Computed values

Compound; Space group; Case; Theory; Remark; Result; measured
Ag3Sc2; I4/mmm; -; r2SCAN; -; volume 19.1 Å³ per atom; -
BiMn (2 1 1); P4/nmm; -; r2SCAN+rVV10; -; surface energy 0.26 J/m²; -
Ag3Mg3Sc4; P4/mmm; -; r2SCAN; -; magnetic moment 0.00 μB per atom; -
Rh4SbTe3; P-6m2; -; r2SCAN; -; magnetic moment 0.00 μB per atom; -
Ni2NbSi; R-3m; -; r2SCAN; -; "largest atomic moment 0.45 μB; magnetisation 0.30 T; size of the spin polarisation at Fermi level 26 %; lead of parallel spins over the best other order 7 meV per magnetic atom"; -
CrFe3B3; Pnma; double counting: fixed, bands: pbesol, kelvin: 600; PBEsol+DMFT at 600 K with a fixed double counting; -; magnetic ions' share of the states at the poorer edge of the gap by DMFT, taken as 0 if there is no gap or a wide band sets it 0.00 %; -
IrSe2; Pnma; no spin; r2SCAN+rVV10; -; volume 19.6 Å³ per atom; IrSe2 (Pnma): volume 19.35 Å³/atom (diffraction)
SnHfYN3; Pnma; -; r2SCAN+rVV10; -; volume 15.9 Å³ per atom; -
BaPd3Si5; P21/m; -; r2SCAN; -; formation energy -0.50 eV per atom; -
Os2Ti3O10; P42/mnm; -; r2SCAN+U; -; "largest atomic moment 0.75 μB; magnetisation 0.00 T; lead of parallel spins over the best other order -137.9 meV per magnetic atom"; -
Zn7Hf9; Pm-3m; -; r2SCAN; -; magnetic moment 0.00 μB per atom; -
Ga3Se4; Amm2; -; r2SCAN+rVV10; -; volume 26.9 Å³ per atom; -
ZnTc4W2Hf3; P4mm; -; r2SCAN; -; formation energy -0.33 eV per atom; -
HfMg3; Pm-3m; no spin; r2SCAN+rVV10; -; theoretical band gap 0.00 eV; -
Fe4YSi2 (2 1 1); Pnnm; -; r2SCAN; -; surface energy 1.98 J/m²; -
VP2O6; C2/c; -; r2SCAN+U; -; "density 3.14 g/cm³; energy above competing phases 13 meV/atom"; -
4H-SrMnO3; P63/mmc; -; r2SCAN+U; -; bulk modulus 140 GPa; bulk modulus 115.6 GPa (4-layer polytype, powder, synchrotron XRD in diamond anvil cell)
Ti2CN4; P3; -; r2SCAN+rVV10; -; "density 3.15 g/cm³; energy above competing phases 132 meV/atom; cohesive energy 6.31 eV/atom; states at Fermi level 0.19 per eV per atom"; -
CrV2H6; Immm; -; r2SCAN; -; magnetic moment 0.00 μB per atom; -
BaDyFe4O7; P1; -; r2SCAN+U+rVV10; "4f moments left out; the magnetic order is undecided"; "largest atomic moment 3.71 μB; magnetisation 0.07 T; lead of parallel spins over the best other order -56 meV per magnetic atom"; -
AlLiNaGe; P-3m1; start: HSE06; G₀W₀@HSE06 with spin-orbit coupling; -; "margin of the class by G0W0 0.74 eV; inversion energy by G0W0 (negative if inverted) 0.74 eV; lasting inversion energy by G0W0 0.74 eV"; -
BAsO3Se; P-1; -; r2SCAN+rVV10; -; "density 3.96 g/cm³; energy above competing phases 42 meV/atom; cohesive energy 5.01 eV/atom"; -
FeCuTeO5F; Pna21; -; r2SCAN+U; -; "density 5.86 g/cm³; energy above competing phases 16 meV/atom"; -
CaBa2C6O6N6; R-3; -; HSE06; -; theoretical band gap 6.03 eV; -